Compound & Space group & System & Theory & Remark & Result & lab value \\
\hline
In2Al4As5Sb & P3m1 & -0.5% biaxial strain in the (0001) plane & DFT (PBEsol) & - & volume 25.4 Å3/atom & - \\
ordered Ga$_{0.2}$Al$_{0.8}$As & I$\bar{4}$m2 & - & DFT (r2SCAN) & - & calculated smallest direct gap 1.814 eV & - \\
LaMnIn$_5$ & P4/mmm & - & rMS-RPBEl & - & net magnetization 0.44 Bohr magnetons per atom & - \\
MgCdY$_6$Zn$_4$ & P4/mmm & - & HSE12 & - & density of states N(E) averaged over approximately E$_F$ ± 0.4 eV 0.587 states/eV per atom & - \\
Sc$_2$Sn$_2$O$_7$ & Fd$\bar{3}$m & - & DFT (PBEsol) & - & calculated band gap E$_g$ 2.82 eV & - \\
TiW & P4/mmm & - & r²SCAN+rVV10 & doubtful: it includes the strain energy of another functional's geometry & relative energy vs. Fd$\bar{3}$m ordering 146.2 meV/atom & - \\
AgHgSI & Pmma & - & WC & - & average electron effective mass 0.24 m_e & - \\
SnO & Pmn21 & +6.75% shear strain between [100] and [001] & PET-MAD-S 1.6+D3(BJ) (machine-learned potential) & - & strain-induced change in total energy 7.732 meV/atom; τ 1.888 GPa & - \\
VFeCoGa & P4$_2$22 & - & DFT (PBEsol) & - & calculated band gap E$_g$ 0.00 eV & - \\
Ti$_3$VC$_3$N & R3m & - & DFT (PBEsol) & - & volume 9.4 Å3/atom & - \\
Cs$_2$CrO$_3$ & Cmce & - & PBE+U & - & largest on-site spin moment 1.920 μ_B & - \\
NbWSe4 & Cm & on the lattice of NbWS4 & r²SCAN+rVV10 & - & nearest-neighbor distance averaged over all atoms 2.512 Å; mean bond length between the Se site and its 3 nearest neighbours 2.527 Å & - \\
ordered Mg$_{0.75}$Hg$_{0.25}$S$_{0.25}$Se$_{0.75}$ & Pm & - & DFT (PBEsol) & - & average electron effective mass 0.15 m_e & - \\
Ni$_6$PtGe$_4$ & P3m1 & [11$\bar{2}$0]–[0001] shear strain: +3% & SCAN+rVV10 & - & density of states N(E) averaged over approximately E$_F$ ± 0.4 eV 0.573 states/eV per atom & - \\
La3NdTe4Cl4 & Fmm2 & - & PET-OMat-S (machine-learned potential) & - & volume 28.5 Å3/atom & - \\
rhombohedral KNbO$_3$ & - & - & MACE-MPA-0 (machine-learned potential) & - & volume 13.7 Å3/atom & KNbO3 (P4mm): volume = 12.98 Å³/atom (diffraction) \\
KH & Fm$\bar{3}$m & - & GW (G0W0@PBE) & - & calculated smallest direct gap 5.950 eV & - \\
NaFeO$_2$ & R$\bar{3}$m & lattice parameters set to NaCoO$_2$ values & DFT (PBEsol) & - & largest on-site spin moment 0.942 μ_B & unstrained NaFeO2 (β, Pna21): ordered moment = 4.2 μB (for Fe, 290 K) \\
Sc2HfZr2Co2 & P1 & -2% uniaxial strain along [100] & DFT (r2SCAN) & - & volume 19.3 Å3/atom & - \\
SiCl4 & I-43m & at 1.5 GPa & MN15-L & - & direction-averaged hole mass m$_h$ (harmonic mean) 1.716 m_e & - \\
NaN$_3$ & R$\bar{3}$m & - & evGW0@r²SCAN & - & calculated band gap E$_g$ 7.89 eV & - \\
ScGa3Al3Sb7 & R3m & - & DFT (r2SCAN) & - & average electron effective mass 0.10 m_e & - \\
K3TeO3F3 & R3 & +3% biaxial strain in the (0001) plane, other dimensions held & SevenNet-l3i5+D3(BJ) (machine-learned potential) & - & strain-induced change in total energy 8.270 meV/atom; average of the two in-plane principal stresses (tension taken as positive) 2.346 GPa & - \\
CoAu$_3$In$_4$ & P$\bar{3}$m1 & - & DFT (r2SCAN) & - & heat of formation -0.14 eV per atom & - \\